DFT results

| compound | symmetry | system | method | remark | enthalpy of formation [eV atom⁻¹] | measured |
|---|---|---|---|---|---|---|
| trigonal ZrTa₂C₃ | P3̄m1, #164 | - | r2SCAN+SOC | doubtful: it includes the strain energy of another functional's geometry | -0.88 | - |
| LiAlO2 | P41212 | - | PBE+D3(BJ) | doubtful: it includes the strain energy of another functional's geometry | -2.81 | formation enthalpy -1190 kJ/mol, or -3.08 eV/atom (298 K, Kubaschewski's thermochemical tables) |
| trigonal TiMo₃CN₃ | P3m1, #156 | - | MACE-MPA-0 (machine-learned potential) | - | -0.51 | - |
| monoclinic PtPdSe₄ | P2₁/c, #14 | - | PBEsol | - | -0.27 | - |
| orthorhombic Zr₈C₃N₅ | Cmm2, #35 | - | PBEsol | doubtful: it includes the strain energy of another functional's geometry | -1.62 | - |
| hexagonal HfRhGe | P6̄2m, #189 | - | vdW-DF-cx | doubtful: it includes the strain energy of another functional's geometry | -0.89 | - |
| monoclinic Co₂SbAsS₂ | P2₁, #4 | - | PBEsol | - | -0.49 | - |
| monoclinic ordered Mg₀.₅Cd₀.₅O | Pm, #6 | - | PBEsol | - | -1.79 | - |
| Bi₄Sb₂Te₉ | - | two-dimensional crystal | BLYP | doubtful: it includes the strain energy of another functional's geometry | -0.12 | - |
| hexagonal ordered Al₀.₂₅In₀.₇₅N | P6₃mc, #186 | - | PET-OMat-S (machine-learned potential) | - | -0.32 | - |
| monoclinic Cd₂InGa₃S₈ | C2, #5 | - | PET-MAD-S 1.6 (machine-learned potential) | - | -0.83 | - |
| Ni3Sb4 | C2/m | - | PET-OMat-S (machine-learned potential) | - | -0.14 | - |